MgZnGeSe$_4$ (I$\bar{4}$, no. 82) was studied in LDA (remark: doubtful), where its hole effective mass (harmonic mean over directions) equals 0.837 m_0. PdNi$_2$Sn$_4$ (R$\bar{3}$m, no. 166) (at 12 GPa) was studied in PBEsol, where its frequency of the lowest Γ-point optical mode (negative values denote imaginary frequencies) equals 96.23 cm⁻¹. BAl4AsSb4 (R3m) was studied in PBEsol, where its atomic volume equals 26.1 Å3/atom. Cd$_4$HgTe$_5$ (R3m, no. 160) was studied in TPSSh, where its calculated minimum direct band gap equals 0.913 eV. In experiments on Cd4HgTe5 (alloy, F-43m), the band gap is 1.05 eV (300 K, optical transmission). Zr$_2$CO (P4mm, no. 99) was studied in SevenNet-l3i5 (machine-learned potential), where its heat of formation equals -1.65 eV atom⁻¹. SrGa$_2$O$_4$ (Pnma, no. 62) was studied in HSE06, where its heat of formation equals -2.19 eV atom⁻¹. Sc$_2$InAlN$_4$ (R3m, no. 160) (+0.75% biaxial strain in the (0001) plane) was studied in PET-OMAD-S (machine-learned potential), where its E(ε) − E(0) equals 1.660 meV per atom and its average in-plane stress (σ$_{xx}$ + σ$_{yy}$)/2 (tensile > 0) equals 3.297 GPa. Within r²SCAN, In$_2$Ga$_2$P$_3$As (Cmm2, no. 35) is found to have an atomic volume of 23.5 Å3/atom. Within PBEsol, Ag4Zn2Si2Se3S5 (P1) (remark: doubtful) is found to have a direction-averaged optical dielectric constant of 7.351 and an orientationally averaged refractive index in the long-wavelength limit of 2.711. Cd$_3$Hg$_2$Se$_5$ (R3m, no. 160) (-1% biaxial strain in the (10-10) plane) was studied in r²SCAN, where its frequency of the lowest Γ-point optical mode (negative values denote imaginary frequencies) equals 16.39 cm⁻¹. Within PET-MAD-S 1.6+D3(BJ) (machine-learned potential), Al$_2$PAs (R3m, no. 160) is found to have an isotropic shear modulus μ (Hill approximation) of 43.75 GPa, an E$_{VRH}$ of 110.0 GPa, a C11 of 142.7 GPa, a C12 of 46.31 GPa, a C13 of 36.96 GPa and a C33 of 153.2 GPa. Within MACE-MPA-0 (machine-learned potential), CsCuCl$_2$ (P4/nmm, no. 129) (remark: without LO-TO splitting) is found to have a highest-frequency Γ mode without LO–TO splitting of 219 cm⁻¹. Cd$_7$Se$_6$Te (R3m, no. 160) was studied in HSE06, where its atomic volume equals 29.8 Å3/atom. Within rVV10, rhombohedral Nb3ReS8 (R3m) is found to have a C33 of 57.97 GPa, a C44 of 12.80 GPa and a polycrystalline Poisson's ratio ν (Hill average) of 0.247. ZrTaAlC (P$\bar{6}$m2, no. 187) was studied in PBEsol (remark: without LO-TO splitting), where its highest-frequency Γ mode without LO–TO splitting equals 634 cm⁻¹. tetragonal CsF6Fr2Sc (I4/m) was studied in EV93, where its conduction-band effective mass equals 0.44 m_0.